{"compound": "Ba2CuPd3Zn4", "space_group": "C222", "method": "HSE12s", "calculated band gap [eV]": 0.0}
{"compound": "MgNiSn2O6", "space_group": "R3", "system": "spins alternating (10-10) planes", "method": "r²SCAN", "maximum local spin moment [μB]": 1.692, "ΔE relative to the ferromagnetic (FM) start [meV per Ni atom]": -1.04}
{"compound": "Mn6BGe2", "space_group": "P-62m", "system": "+0.5% uniaxial strain along [11-20]", "method": "r²SCAN", "average DOS within approximately ±0.2 eV of the Fermi level [states/eV per atom]": 0.473, "spin polarization near the Fermi level [%]": -37.55, "maximum local spin moment [μB]": 3.375, "E_strain [meV/atom]": 0.180, "uniaxial tensile stress (negative in compression) [GPa]": 0.990}
{"compound": "TiNb4C4", "space_group": "I4/m", "system": "-1% uniaxial strain along [110]", "method": "PET-MAD-S 1.6 (machine-learned potential)", "E_strain [meV/atom]": 1.461, "uniaxial tensile stress (negative in compression) [GPa]": -3.724}
{"compound": "AgAuSn", "space_group": "F-43m", "method": "vdW-DF3-opt1", "cell volume per atom [Å^3/atom]": 22}
{"compound": "FeNi2Au", "space_group": "R-3m", "method": "PBEsol", "remark": "doubtful", "magneto-crystalline anisotropy energy per atom (positive values indicate an easy axis) [meV/atom]": 0.054, "magnetocrystalline anisotropy constant K (K > 0 for an easy axis) [MJ/m³]": 0.692}
{"compound": "Sr3HfSnO7", "space_group": "I4mm", "method": "PBEsol", "formation enthalpy [eV per atom]": -2.9}
{"compound": "Mg2Sc3MnS8", "space_group": "R-3m", "system": "at 2 GPa", "method": "rMS-RPBEl", "calculated band gap [eV]": 0.0}
{"compound": "C12H14Cl4N4O2Pt", "space_group": "P-1", "system": "at 6 GPa", "method": "rVV10", "conduction-band effective mass [m_0]": 2.23}
{"compound": "Pb2FeTaO6", "space_group": "P4/mmm", "system": "-3.6% biaxial strain in the (110) plane", "method": "MS2", "remark": "not the ground state; doubtful: the run may have ended in a false, metastable or unconverged electronic or spin state", "cell volume per atom [Å^3/atom]": 12}
{"compound": "InNbS3", "space_group": "P2_1/m", "system": "on the lattice of AuNbS3", "method": "r2SCAN+rVV10", "average DOS within approximately ±0.2 eV of the Fermi level [states/eV per atom]": 0.305}
{"compound": "TaP", "space_group": "I4_1md", "system": "+3% biaxial strain in the (100) plane", "method": "LDA", "cell volume per atom [Å^3/atom]": 16}
{"compound": "CsKInBi", "space_group": "R3m", "method": "r²SCAN", "formation enthalpy [eV per atom]": -0.3}
{"compound": "Sr2MgH6", "space_group": "P-3m1", "system": "+2% uniaxial strain along [11-20]", "method": "PBEsol", "calculated Eg (direct) [eV]": 2.809}
{"compound": "Cs2PbZn2S4", "space_group": "C2/m", "system": "-0.8% biaxial strain in the (001) plane", "method": "r²SCAN", "calculated Eg (direct) [eV]": 2.214}
{"compound": "Y2GeO5", "space_group": "C2/c", "method": "BLYP", "remark": "doubtful: it includes the strain energy of another functional's geometry", "formation enthalpy [eV per atom]": -3.1}
{"compound": "CSe2", "space_group": "Pbcn", "method": "LDA", "cell volume per atom [Å^3/atom]": 25}
{"compound": "B4BiAsSb2", "space_group": "Amm2", "method": "evGW0@r2SCAN", "threshold energy for strong absorption (10 per micrometer) [eV]": 3.093, "reflectance R at λ = 589 nm [%]": 31.52, "RI at 589 nm": 3.559, "extinction coefficient k at 589 nm": 0.055, "RI at 193 nm": 2.193, "extinction coefficient k at 193 nm": 3.184}
{"compound": "Sb2AlNAs2", "space_group": "P-3m1", "method": "PBEsol", "lowest optical phonon frequency at Γ (imaginary shown as negative) [cm-1]": -179.1}
{"compound": "HgCN2", "space_group": "P21/c", "system": "at 2 GPa", "method": "rev-vdW-DF2", "cell volume per atom [Å^3/atom]": 15, "lab value": "HgCN2 (P21/c) at ambient pressure: volume 15.25 Å³/atom (diffraction)"}
{"compound": "MoWIr4Ga2", "space_group": "P4/mmm", "method": "PBEsol", "cell volume per atom [Å^3/atom]": 14}
{"compound": "Ni2Si", "space_group": "Fm-3m", "method": "GW (G₀W₀@PBEsol)", "calculated band gap [eV]": 0.0, "lab value": "Ni2Si (Pnma): band gap 0 eV (metallic, no gap)"}
{"compound": "C5H10CdN4O4S2", "space_group": "P2_12_12_1", "system": "at 6 GPa", "method": "HSE06+D3(BJ)", "conduction-band effective mass [m_0]": 2.91}
{"compound": "Co2Ga2Ge", "space_group": "P-3m1", "method": "RPA@r2SCAN", "formation enthalpy [eV per atom]": -0.2}